First-principles data

With GGA-PBE, we obtain for tetragonal HfZr$_{2}$GeO$_{8}$ [I$\bar{4}$] a formation energy from the elements of -3.0 eV atom⁻¹.
Calculations on MoSnTe4 [P3m1] with DFT-LDA (remark: doubtful: it includes the strain energy of another functional's geometry) yield a formation energy from the elements of 0.0 eV atom⁻¹.
Calculations on tetragonal Sr$_{2}$PbSnO$_{6}$ [P4/mmm] with GGA-PBEsol yield a formation energy from the elements of -2.0 eV atom⁻¹.
Experiment gives VO2 (P42/mnm) a formation enthalpy of -713 kJ/mol, or -2.46 eV/atom (tetragonal). With r2SCAN meta-GGA, we obtain for rutile vanadium(IV) oxide [P4$_{2}$/mnm] (remark: doubtful: it includes the strain energy of another functional's geometry) a formation energy from the elements of -2.7 eV atom⁻¹.
With PET-OMat-S (machine-learned potential), we obtain for trigonal GaAl$_{5}$N$_{3}$As$_{3}$ [P3m1] a formation energy from the elements of -0.5 eV atom⁻¹.
Experimentally, PdTe (P63/mmc) has a formation enthalpy of -39 kJ/mol (298 K). Calculations on kotulskite (palladium monotelluride) with PET-MAD-S 1.6 (machine-learned potential) yield a formation energy from the elements of -0.4 eV atom⁻¹.
With RPBE, we obtain for Bi-2212 (Bi$_{2}$Sr$_{2}$CaCu$_{2}$O$_{8}$) [I4/mmm] (remark: doubtful: it includes the strain energy of another functional's geometry) a formation energy from the elements of -1.5 eV atom⁻¹.
Calculations on cubic Ag$_{3}$NO$_{4}$ [P$\bar{4}$3n] with GGA-PBE (remark: doubtful) yield a formation energy from the elements of 0.1 eV atom⁻¹.
Measurements on LaFeO3 (Pnma) find a formation enthalpy of -1351 kJ/mol (compiled experimental thermochemistry). With GGA-PBE, we obtain for cubic lanthanum iron oxide [Pm$\bar{3}$m] (remark: doubtful: it includes the strain energy of another functional's geometry) a formation energy from the elements of -2.3 eV atom⁻¹.
With GGA-PBE, we obtain for Hf2ZrNbN4 [Cmmm] (remark: doubtful: it includes the strain energy of another functional's geometry) a formation energy from the elements of -1.5 eV atom⁻¹.
With GGA-PBEsol, we obtain for rhombohedral ordered Cd$_{0.5}$Zn$_{0.5}$SiO$_{3}$ [R3] a formation energy from the elements of -2.2 eV atom⁻¹.
With PBE+D3(BJ), we obtain for orthorhombic SrHgPBr [Pmm2] a formation energy from the elements of -0.9 eV atom⁻¹.
With PBE+U, we obtain for tetragonal Gd$_{5}$Pd$_{2}$Cd [I4/mcm] a formation energy from the elements of -0.5 eV atom⁻¹.
Calculations on trigonal Li$_{2}$EuSiO$_{4}$ [P3$_{1}$21] with PBE+U yield a formation energy from the elements of -3.0 eV atom⁻¹.
With MACE-MPA-0 (machine-learned potential), we obtain for trigonal Mo$_{2}$ZrVSe$_{8}$ [P$\bar{3}$m1] (remark: doubtful: it includes the strain energy of another functional's geometry) a formation energy from the elements of -0.7 eV atom⁻¹.
With PET-MAD-S 1.6 (machine-learned potential), we obtain for In2Al2P3As [Pmm2] a formation energy from the elements of -0.5 eV atom⁻¹.
With GGA-PBE, we obtain for orthorhombic Nd$_{2}$Mn$_{2}$SiS$_{8}$ [Cmcm] a formation energy from the elements of -1.4 eV atom⁻¹.
Calculations on orthorhombic Pb$_{2}$Cd$_{3}$S$_{4}$Se [Imm2] with GGA-PBE yield a formation energy from the elements of -0.5 eV atom⁻¹.
Calculations on trigonal ordered Ga$_{0.5}$Al$_{0.5}$Sb [P3m1] with GGA-PBEsol yield a formation energy from the elements of -0.1 eV atom⁻¹.
With SevenNet-l3i5 (machine-learned potential), we obtain for orthorhombic VWCN [Pmm2] a formation energy from the elements of -0.6 eV atom⁻¹.
Calculations on rhombohedral LiPTe₂ [R3m] with GGA-PBE yield a formation energy from the elements of -0.2 eV atom⁻¹.
Calculations on trigonal CrFeBi$_{2}$ [P$\bar{3}$m1] with DFT-LDA (remark: doubtful: it includes the strain energy of another functional's geometry) yield a formation energy from the elements of 0.7 eV atom⁻¹.
Calculations on monoclinic PdNiSi$_{2}$ [P2$_{1}$/m] with WC yield a formation energy from the elements of -0.5 eV atom⁻¹.
With r2SCAN meta-GGA, we obtain for orthorhombic Ti$_{3}$GeO$_{4}$ [Imm2] (remark: doubtful: it includes the strain energy of another functional's geometry) a formation energy from the elements of -2.3 eV atom⁻¹.
Measurements on GeS (orthorhombic, Pnma) find a formation enthalpy of -69 kJ/mol. Calculations on orthorhombic germanium(II) sulfide [Cmcm] with rev-vdW-DF2 yield a formation energy from the elements of -0.4 eV atom⁻¹.
With GGA-PBEsol, we obtain for hexagonal YFe$_{2}$ [P6$_{3}$/mmc] (FM ordering) a formation energy from the elements of -0.1 eV atom⁻¹.
With PBE+D3(BJ), we obtain for cubic LiAg$_{2}$Sb [Fm$\bar{3}$m] a formation energy from the elements of -0.2 eV atom⁻¹.
With DFT-LDA, we obtain for tetragonal LiAgIn$_{2}$Te$_{4}$ [I$\bar{4}$] a formation energy from the elements of -0.4 eV atom⁻¹.
Calculations on hexagonal Mg$_{4}$As$_{2}$Se [P$\bar{6}$m2] with r2SCAN meta-GGA yield a formation energy from the elements of -0.8 eV atom⁻¹.
Calculations on trigonal TaMoC$_{2}$ [P$\bar{3}$m1] with PET-OMAD-S (machine-learned potential) yield a formation energy from the elements of -0.2 eV atom⁻¹.
With WC, we obtain for tetragonal Zr$_{2}$HfCN$_{2}$ [I4/mmm] (remark: doubtful: it includes the strain energy of another functional's geometry) a formation energy from the elements of -1.7 eV atom⁻¹.
With r2SCAN meta-GGA, we obtain for orthorhombic CuTlSSe [Pmm2] a formation energy from the elements of -0.3 eV atom⁻¹.